VPt8 (I4/mmm) by r2SCAN (remark: the magnetic order is undecided) => magnetic moment 0.02 μB/atom
Hg₂PO₃F (Ibam) by r2SCAN+rVV10 => volume 17.3 Å³/atom [lab value: volume 17.48 Å³/atom (298 K, diffraction)]
Ca₃Al (P6₃/m) by r2SCAN => density 1.82 g/cm³, energy above competing phases 21 meV/atom, cohesive energy 2.61 eV/atom, states at Fermi level 0.59 per eV per atom [lab value: Ca3Al (amorphous): density 1.8 g/cm³]
ScZr3N4 (Pm-3m) by isotropic Eliashberg theory in r2SCAN => superconducting temperature by isotropic Eliashberg theory in r2SCAN, with any correction for spin-orbit coupling 5.6 K
CoTe (P6₃/mmc) by r2SCAN => largest atomic moment 1.53 μB, magnetisation 0.00 T, size of the spin polarisation at Fermi level 0.00 %, lead of parallel spins over the best other order -10 meV per magnetic atom
K₂HgO₂ (I4/mmm) by HSE06 => calculated band gap 3.50 eV
cubic Nb₃Sn(2 1 0) by r2SCAN => surface energy 2.02 J/m2
Gd₂W₃O₁₂ (Pbcn) by r2SCAN+U => shear modulus 15 GPa, Young's modulus 40 GPa
Na₄Si₂₃ (Pm-3n) by r2SCAN => shear modulus 51 GPa, Young's modulus 127 GPa
ScNiCu(1 0 1) (Pnma), spin-paired calculation by r2SCAN => surface energy 1.67 J/m2
K₂NiO₂(1 1 0) (I4/mmm) by r2SCAN+U => surface energy 0.24 J/m2
MgRu₂O₆ (P4₂/mnm) by HSE06 => calculated least direct gap 1.45 eV
Mg₄CdSe₅ (R3m) by r2SCAN+rVV10 => magnetic moment 0.00 μB/atom
Rb₂PaF₇ (C2/c) by a fit to the RPA's screening (on r2SCAN's bands) => inverse range of the screening 1.41 Å⁻¹
CsUNbO₆ (P2₁/c) by r2SCAN => bulk modulus 34 GPa
Na6SnBr8 (Fm-3m) by HSE06 => volume 29.4 Å³/atom
CuPt-ordered GaAlAs2 (R3m) by HSEsol (remark: without LO-TO splitting) => highest zone-center phonon 372 cm-1
Ba₃Ga₃Si (Imm2) by r2SCAN => formation energy -0.52 eV/atom
CuCdGaS₃ (Cm) by HSE06 => calculated least direct gap 1.46 eV
YTaB₄ (Pbam) by r2SCAN, for the best-conducting or the mean polarisation (remark: above a zero of ε1 at 0.96 eV that is too damped to count) => energy of the lowest plasmon for the best-conducting or the mean polarisation 19.56 eV
SnGe₂O₆ (C2/c) by HSE06 => birefringence at 193 nm on HSE06's bands 0.101, refractive index at 193 nm on HSE06's bands 1.95
BaIn₂Al₂ (I4/mmm) by r2SCAN, from the optical spectrum => plasma energy of the free electrons 4.07 eV
La3Al4Si6 (P-3m1) by r2SCAN => formation energy -0.52 eV/atom
Sr₄Cu₂O₇(1 0 1) (P2₁/c) by r2SCAN+U => surface energy 0.91 J/m2